Li4AgCuBi2 (space group R3m, rhombohedral) | PET-MAD-S 1.6 (machine-learned potential) | formation energy -0.36 eV/atom
Ti3WSi4 (space group Pmmm, orthorhombic) | PET-OMAD-S (machine-learned potential) | formation energy -0.45 eV/atom
Sr2HfSnO6 (space group P4/m, tetragonal) | PW91 (remark: doubtful: it includes the strain energy of another functional's geometry) | formation energy -2.86 eV/atom
CuCrS2 (space group R-3m) | PBEsol | formation energy -0.47 eV/atom
KFeSSe (space group Cc, monoclinic) | WC (remark: not the ground state; doubtful: it includes the strain energy of another functional's geometry) | formation energy -0.69 eV/atom
zinc-blende CdO | r2SCAN | formation energy -1.17 eV/atom; vs lab value: CdO (monteponite, Fm-3m): formation enthalpy -61.7 kcal/mol, or -1.34 eV/atom (298 K)
YAl2Ge2 (space group P-3m1, trigonal) | PET-MAD-S 1.6 (machine-learned potential) | formation energy -0.50 eV/atom
Hf2WNb2N5 (space group Immm, orthorhombic) | PBEsol | formation energy -1.28 eV/atom
TiAl (space group Cmcm, orthorhombic) | PBE | formation energy -0.36 eV/atom; vs lab value: TiAl (P4/mmm): formation enthalpy -72.81 kJ/mol
In2AsSb (space group P4mm, tetragonal), started as Pmm2 | PBE | formation energy 0.00 eV/atom
GaYP2 (space group P3m1, trigonal) | PBE | formation energy -0.61 eV/atom
Si3C2Ge (space group Imm2, orthorhombic) | PBEsol | formation energy 0.09 eV/atom
Ni2Cu3Al3 (space group P-6m2) | PBEsol (remark: doubtful: it includes the strain energy of another functional's geometry) | formation energy -0.26 eV/atom
β-quartz GeO2 | PBE+D3 | formation energy -1.45 eV/atom; vs lab value: GeO2 (phase not stated): formation enthalpy -538 kJ/mol (298 K)
Cs2VO3 (space group Cmcm) | PBE+U | formation energy -2.21 eV/atom
MgGa2As2 (space group R-3m, rhombohedral) | WC | formation energy -0.34 eV/atom
InBN2 (space group R3m, rhombohedral) | r2SCAN+SOC | formation energy 0.06 eV/atom
Sc2PCl3 (space group P4/mmm) | r2SCAN (remark: doubtful: it includes the strain energy of another functional's geometry) | formation energy -1.87 eV/atom
BiSbSe3 (space group R3m, rhombohedral) | PET-OMat-S+D3(BJ) (machine-learned potential) | formation energy -0.34 eV/atom
Sc2RuFeO6 (space group R3, rhombohedral) | PBEsol | formation energy -2.31 eV/atom
InAl3P3As (space group Pmm2, orthorhombic) | LDA (remark: doubtful: it includes the strain energy of another functional's geometry) | formation energy -0.46 eV/atom
CrNbSe4 (space group P-6m2, hexagonal) | PBE (remark: doubtful: it includes the strain energy of another functional's geometry) | formation energy -0.60 eV/atom
TeSeO6 (space group Pmma) | PBE (remark: doubtful) | formation energy -0.25 eV/atom
L10 PtZn | r2SCAN (remark: doubtful: it includes the strain energy of another functional's geometry) | formation energy -0.62 eV/atom
Co4Cr4Ge7 (space group I4/mmm, tetragonal) | PBE | formation energy -0.04 eV/atom
Hf2ZrNbS8 (space group P-4m2, tetragonal) | r2SCAN (remark: doubtful: it includes the strain energy of another functional's geometry) | formation energy -1.31 eV/atom
FeNbSe4, nanosheet | PBEsol | formation energy -0.60 eV/atom
SrMgVO4 (space group I4mm, tetragonal) | BLYP (remark: doubtful: it includes the strain energy of another functional's geometry) | formation energy -2.71 eV/atom
LaCr6Sn5 (space group R-3m, rhombohedral) | PBE | formation energy 0.12 eV/atom
Si2CrMo2N5 (space group R3m, rhombohedral) | PET-OMat-S (machine-learned potential) (remark: not the ground state) | formation energy -0.34 eV/atom
YSc4InN6 (space group Cm, monoclinic) | rSCAN (remark: doubtful: it includes the strain energy of another functional's geometry) | formation energy -1.77 eV/atom
CoNi4Si10 (space group R-3m, rhombohedral) | r2SCAN | formation energy -0.38 eV/atom